First-principles data

monoclinic BaTaNbO6 (Cm, #8), uniaxial [001] strain of -0.75% by r²SCAN+SOC → energy relative to the unstrained cell 0.363 meV/atom, uniaxial stress, positive in tension -0.999 GPa
trigonal Al6NP4As (P3m1, #156) by GFN1-xTB (tight binding) → volume 20.0 Å³ per atom
monoclinic SnSi2Ge3 (Cm, #8), (001)-plane biaxial strain: +2%, cell clamped out of plane by PET-OMAD-S (machine-learned potential) (remark: without LO-TO splitting) → highest zone-center phonon frequency 422 cm⁻¹
triclinic Sc2Si4O11 (P-1, #2) by r²SCAN+D3(BJ) (remark: doubtful) → hole mass (harmonic mean over directions) 5.820 m_e
triclinic Zr2Ta3Nb3O12 (P1, #1) by PBEsol (remark: doubtful) → mean electronic relative permittivity 7.303, long-wavelength refractive index (mean over directions) 2.702
cubic CrSe2 (Pa-3, #205) by r2SCAN → net magnetic moment 0.72 μB per atom
orthorhombic In2GaPAs2 (Imm2, #44) by HSE06 → mean electron effective mass 0.05 electron masses
trigonal Sr3Au2Mg2P4 (P-3m1, #164) by PET-OMAD-S (machine-learned potential) → bulk modulus 61 GPa
monoclinic Pb2ZnS3 (C2/m, #12) by SevenNet-l3i5 (machine-learned potential) → shear modulus (Hill average) 15.27 GPa, Young's modulus (Hill average) 39.78 GPa, Poisson's ratio (Hill average) 0.303, longitudinal speed of sound in a polycrystal 2.887 km/s, transverse speed of sound in a polycrystal 1.536 km/s, elastic Debye temperature 175.6 K
tetragonal V5Mo3 (P4/mmm, #123) by HSE06 → theoretical band gap 0.00 eV
monoclinic PbWO5 (Cm, #8) by r2SCAN → volume 15.2 Å³ per atom
rhombohedral Li2MgHgF6 (R3, #146) by PBEsol → elastic Debye temperature 317.1 K
ZnO, +1.2% isotropic strain within the (10-10) plane by PBEsol (remark: without LO-TO splitting) → highest zone-center phonon frequency 524 cm⁻¹ [experiment: ZnO (P63mc): highest zone-centre phonon 552 cm⁻¹ (the silent B1 mode, at 10 K, by inelastic neutron scattering, on a single crystal)]
tetragonal SnGe2SiO8 (P-4, #81) by r2SCAN (remark: without LO-TO splitting) → highest zone-center phonon frequency 1020 cm⁻¹
RbIrS2 (R-3m) by PBEsol → hole mass (harmonic mean over directions) 0.801 m_e
cubic Co4Mn3Fe (Im-3m, #229) by PET-OMat-S (machine-learned potential) → shear modulus (Hill average) 96.24 GPa, Young's modulus (Hill average) 237.2 GPa, highest zone-centre vibration of the computed cell 299.9 cm⁻¹, energy of mixing from CoFe and CoMn in the Pm-3m structure 0.426 meV/atom, Poisson's ratio (Hill average) 0.232, longitudinal speed of sound in a polycrystal 5.824 km/s
hexagonal Cr2InB (P63/mmc, #194) by r2SCAN (remark: without LO-TO splitting) → highest zone-center phonon frequency 669 cm⁻¹
Mg4SnTe5 (Immm) by optB88-vdW → volume 28.6 Å³ per atom
trigonal Ge4SiC3 (P3m1, #156) by r2SCAN → density of states within about 0.2 eV of the Fermi level 0.165 states/eV per atom
rhombohedral CNH6F (R3m, #160), (0001)-plane biaxial strain: +1.5%, cell clamped out of plane by HSE06+D3 → lowest optical phonon at the zone centre (negative if imaginary) 129.7 cm⁻¹
orthorhombic RuRh2 (Immm, #71) by LDA → volume 13.2 Å³ per atom
orthorhombic Lu3TaO7 (C2221, #20) by PET-OMAD-S (machine-learned potential) → volume 12.9 Å³ per atom
hexagonal Ni2AgSn (P63/mmc, #194) by PBEsol (remark: without LO-TO splitting) → highest zone-center phonon frequency 243 cm⁻¹
rhombohedral In2Al5Sb4As3 (R3m, #160), under 3 GPa by LC-ωPBE+SOC → theoretical band gap 5.36 eV